DFT results

- C14 ZrAl2 (P63/mmc): HSE06 formation energy per atom -0.62 eV atom⁻¹; vs measured: formation enthalpy = -168.9 kJ/mol (C14 Laves, MgZn2 type (hP12), 298 K, solution calorimetry in liquid Al)
- filled skutterudite CaFe4Sb12: revPBE+D3 formation energy per atom -0.24 eV atom⁻¹
- MoOCl2 (C2/m): revPBE+D3 formation energy per atom -1.31 eV atom⁻¹; vs measured: formation enthalpy = -126 kcal/mol (298 K)
- CaZn2N2 (#164): LDA formation energy per atom -0.67 eV atom⁻¹
- tetragonal cerium dicarbide: vdW-DF-cx formation energy per atom -0.20 eV atom⁻¹; vs measured: formation enthalpy = -97.1 kJ/mol (tetragonal, 298 K)
- strontium tetraborate (#31): r2SCAN formation energy per atom -2.82 eV atom⁻¹; vs measured: formation enthalpy = -3332.6 kJ/mol (orthorhombic, 298 K)
- L12 ErPt3: vdW-DF-cx formation energy per atom -1.09 eV atom⁻¹; vs measured: formation enthalpy = -370 kJ/mol (give or take 0.019, by direct synthesis calorimetry)
- bütschliite K2Ca(CO3)2: SCAN formation energy per atom -2.21 eV atom⁻¹
- lithium indium sulfide (#33): optB88-vdW formation energy per atom -1.03 eV atom⁻¹
- K2FeGe3Se8 (#4): r2SCAN+rVV10 formation energy per atom -0.64 eV atom⁻¹
- selenium tetrachloride (#15): rVV10 formation energy per atom -0.54 eV atom⁻¹; vs measured: formation enthalpy = -183.3 kJ/mol (298 K)
- witherite (barium carbonate): rVV10 formation energy per atom -2.41 eV atom⁻¹; vs measured: formation enthalpy = -1210.9 kJ/mol (witherite, 298 K)
- cuprostibite (dicopper antimonide): BLYP formation energy per atom 0.11 eV atom⁻¹; vs measured: formation enthalpy = -11.7 kJ/mol (298 K)
- Cs2PdSe8 (#142): rVV10 formation energy per atom -0.48 eV atom⁻¹
- antifluorite potassium telluride: LDA formation energy per atom -1.04 eV atom⁻¹
- C14 Laves phase NbFe2 (P63/mmc): PBE0 formation energy per atom 0.02 eV atom⁻¹; vs measured: formation enthalpy = -61.4 kJ/mol (C14)